Calculated properties

In experiments on unstrained ZrSe3 (monoclinic quasi-1D ZrSe3, P21/m), the highest zone-centre phonon is 300 cm⁻¹ (Raman scattering).
Q: What does rVV10 give for zirconium selenide (ZrSe3) (P21/m, No. 11) (-2% axial strain in the [010] direction) (remark: without LO-TO splitting)?
A: The maximum zone-center phonon frequency (no LO-TO splitting) is 274 cm^-1.